At the PBEsol level, a Ni_Mn center (site 2 of 2) in Mn2LiNaO4 in Pmm2 (12.5% Ni) shows a lattice constant a of 2.816 Å, a lattice constant b of 4.691 Å, a lattice constant c of 6.018 Å, a mean distance from the doped site to its 4 nearest neighbours of 1.868 Å and a change in volume per atom of -1.859 %.

In the lab, GaN (P63mc) shows a volume of 11.52 Å³/atom (diffraction). According to PBEsol, alpha-gallium(III) nitride has a volume of 11 Å³ per atom.

According to PBE, a neutral Ba vacancy (site 1 of 3) in Ba3ZrSnO7 in I4mm (24-atom cell) has a net spin moment of the cell of 2 μB and a largest spin moment on one atom of 0.251 μB.

At the PBE+D3(BJ) level, GaIn3Se4 in Pm shows a shear modulus (Hill average) of 15.96 GPa, a Young's modulus (Hill average) of 40.24 GPa, a highest zone-centre vibration of the computed cell of 253.6 cm⁻¹ and an energy of mixing from InSe and GaSe in the R3m structure of 12.64 meV/atom.

According to PBE+D3(BJ), a two-dimensional crystal of PdTa2Se6 in C2/m (2 layers) has a work function of 5.1 eV.

According to PBE+D3(BJ), a V_S× center (site 2 of 3) in Zr2S3Se in P-3m1 (36-atom cell) has a mean outward shift of the defect site's first shell of neighbours of 0.335 Å and a largest shift of a host atom of 0.353 Å.

At the PW91 level, a V_Br× center in a sheet of Ge2PBr (under +2% of biaxial strain in its plane, 32-atom cell) (remark: doubtful) shows a work function of 5.1 eV.

According to SCAN, MoTaN2 in P-3m1 has a density of states within about 0.4 eV of the Fermi level of 0.373 states/eV per atom.

At the SevenNet-l3i5 (machine-learned potential) level, a V_Si× center (site 5 of 6) in Ge2Si3 in R3m (40-atom cell, Si-rich) shows a defect formation energy of 1.6 eV.

According to PBE, a neutral Ti vacancy (6-fold site) in Ti3W3Al2C4 in P-3m1 (48-atom cell) has a density of states within about 0.4 eV of the Fermi level of 0.401 states/eV per atom.

At the PBE+D3(BJ) level, the (11-20) surface of Al4AsSb3 in R3m (6.4 Å film) (remark: doubtful: it includes the strain energy of another functional's geometry) shows a surface energy of 0.8 J/m².

According to r²SCAN, a two-dimensional crystal of Bi2SnSe2Te2 in R3m (1 layer) (remark: doubtful) has an ionization potential of 4.6 eV.